Calculated properties

1. HgCdS₂ (R3m), (011̄8) face, outermost layer CdS (out of HgCdS₂), subsurface HgCdS₂, from the bulk band edges: r2SCAN+rVV10 valence band maximum below the vacuum level 6.2 eV
2. α-Fe₂O₃, (011̄2) face, outermost layer O, subsurface Fe, from the bulk band edges: r2SCAN+U valence band maximum below the vacuum level 6.3 eV; vs observed: Fe2O3 (hematite (alpha, corundum type), R-3c): ionisation energy = 6.6 eV (film, photoelectron spectroscopy)